Task: estimate the DFT-PBE result for rhombohedral LuNaS2 (space group No. 166).
Answer: calculated minimum vertical gap between the valence and conduction bands 3.26 eV

Task: estimate the r²SCAN+rVV10 result for BiHgO2I (space group P4mm).
Answer: calculated minimum vertical gap between the valence and conduction bands 2.31 eV

Q: What does DFT-r2SCAN give for Eu2O2(SO4) (space group I-42m)?
A: The V/N is 13.4 Å³/atom.
Measurements on Eu2O2(SO4) (C2/c) find a volume of 12.36 Å³/atom (diffraction).

Q: What does DFT-r2SCAN give for Zr2Mn2TlAl (space group Cmcm)?
A: The ΔEf is -0.25 eV per atom.

Task: estimate the DFT-r2SCAN result for monoclinic Hf6LuSc2 (space group No. 8).
Answer: net spin moment 0.00 μB per atom

Task: estimate the DFT-r2SCAN result for tetragonal F4Sn (space group No. 109).
Answer: net spin moment 0.00 μB per atom

Task: estimate the r²SCAN+rVV10 result for tetragonal N2PoTh2 (space group No. 139).
Answer: V/N 22.5 Å³/atom

Q: What does r²SCAN+U give for MgNiO(OH)F (space group P3m1)?
A: The mass density is 3.87 g/cm3 and the energy above the convex hull of competing phases is 31 meV atom⁻¹.

Task: estimate the DFT-HSE06 result for GeF2 (space group Pbcn).
Answer: calculated bandgap energy 4.89 eV

Task: estimate the DFT-PBE result for hexagonal BeCaSi (space group No. 194).
Answer: ΔEf -0.34 eV per atom

Task: estimate the r²SCAN+rVV10 result for monoclinic MoRbS2 (space group No. 15).
Answer: net spin moment 0.00 μB per atom

Task: estimate the DFT-r2SCAN result for Ca3MnN3H (space group P63/m).
Answer: net spin moment 0.00 μB per atom

Q: What does r²SCAN+U+rVV10 give for orthorhombic HMn2NaO4 (space group No. 36)?
A: The ΔEf is -1.84 eV per atom.

Q: What does a study of an altermagnet's splitting in HSE06 (with r²SCAN's k-mesh correction) give for o-MnO3Y (remark: from a coarse k-mesh)?
A: The mean altermagnetic spin-splitting energy calculated with the HSE06 hybrid functional is 0.014 eV.

Q: What does DD-r²SCANH with spin-orbit coupling give for LaN (space group Pnma)?
A: The difference between the lowest direct and fundamental band gaps (E_dir − Eg) in DD-r2SCANH is 0.02 eV.

Task: estimate the DFT-r2SCAN result for hexagonal GeLa2Te (space group No. 194).
Answer: net spin moment 0.00 μB per atom

Task: estimate the DFT-r2SCAN result for tetragonal Ba2O4Ti (space group No. 139).
Answer: V/N 15.3 Å³/atom
When Ba2O4Ti (P21/c) is measured, the volume is 17.61 Å³/atom (diffraction).

Q: What does r²SCAN+rVV10 give for tetragonal Ag2BaS4Si (space group No. 121)?
A: The mass density is 4.67 g/cm3, the energy above the convex hull of competing phases is -28 meV atom⁻¹ and the cohesive energy Ec is 4.28 eV per atom.

Q: What does r²SCAN+rVV10 give for rhombohedral CaF6Pd (space group No. 148)?
A: The net spin moment is 0.00 μB per atom.

Task: estimate the DFT-HSE06 result for tetragonal CoH7K2 (space group No. 111).
Answer: calculated minimum vertical gap between the valence and conduction bands 3.39 eV

Task: estimate the DFT-PBE result for Na2TeO4 (space group C2/c).
Answer: V/N 14.0 Å³/atom
Experiment gives Na2TeO4 (Pbcn) a volume of 13.22 Å³/atom (diffraction).

Task: estimate the G0W0 with the Bethe-Salpeter equation (from r²SCAN) result for trigonal O3Rb2Se (space group No. 164).
Answer: lowest G₀W₀-BSE excitation energy at Q = 0 5.48 eV and calculated exciton binding energy Eb accounted for in the optical band gap 2.11 eV

Q: What does DFT-PBE give for monoclinic BaFS (space group No. 12)?
A: The mass density is 4.47 g/cm3, the energy above the convex hull of competing phases is 12 meV atom⁻¹ and the cohesive energy Ec is 4.70 eV per atom.

Q: What does DFT-r2SCAN give for rhombohedral Cl6La3Sr4Te4 (space group No. 166)?
A: The ΔEf is -2.37 eV per atom.